Calculated properties

Crystal; Symmetry; Method; Result; experiment
Hf2Se8SnTi; No. 12; r²SCAN+D3(BJ); "crystal density 6.456 g/cm³; average nearest-neighbour interatomic distance 2.632 Å; unit-cell parameter a 25.35 Å; b lattice parameter 3.719 Å; c 6.511 Å; cell angle beta (conventional cell) 104.5 degrees"; -
double perovskite Ba2ErO6Ta; -; PBEsol; "crystal density 8.092 g/cm³; average nearest-neighbour interatomic distance 2.206 Å; unit-cell parameter a 8.387 Å; average distance from the Ta site to its 6 nearest neighbors 1.989 Å"; a = 8.424 Å (experimental value quoted from Doi and Hinatsu)
BBe2F2O3Rb; No. 155; PBEsol; "crystal density 2.940 g/cm³; average nearest-neighbour interatomic distance 1.609 Å; unit-cell parameter a 4.448 Å; c 19.81 Å; average distance from the Rb site to its 6 nearest neighbors 2.835 Å"; a = 4.439, c = 19.82 Å (293 K, diffraction)
Al3Nb2Pt; No. 156; r²SCAN; "crystal density 7.769 g/cm³; average nearest-neighbour interatomic distance 2.735 Å; unit-cell parameter a 2.897 Å; c 13.58 Å; average distance from the Nb site to its 12 nearest neighbors 2.940 Å"; -
O6Pb2Sn; No. 12; r²SCAN; "crystal density 8.291 g/cm³; average nearest-neighbour interatomic distance 2.110 Å; unit-cell parameter a 15.45 Å; b lattice parameter 3.314 Å; c 4.933 Å; cell angle beta (conventional cell) 94.20 degrees"; -
CaO6Zn5; No. 21; r²SCAN; "crystal density 5.099 g/cm³; average nearest-neighbour interatomic distance 1.996 Å; unit-cell parameter a 4.675 Å; b lattice parameter 13.82 Å; c 4.665 Å; average distance from the Ca site to its 4 nearest neighbors 2.197 Å"; -
Ag2AsPSr2; No. 187; r²SCAN; "crystal density 5.699 g/cm³; average nearest-neighbour interatomic distance 2.823 Å; unit-cell parameter a 4.474 Å; c 8.349 Å; average distance from the Ag site to its 3 nearest neighbors 2.583 Å"; -
As5B4In; No. 44; r²SCAN; "crystal density 5.513 g/cm³; average nearest-neighbour interatomic distance 2.137 Å; unit-cell parameter a 3.519 Å; b lattice parameter 17.98 Å; c 5.070 Å; average distance from B to its 4 nearest neighbors 2.118 Å"; -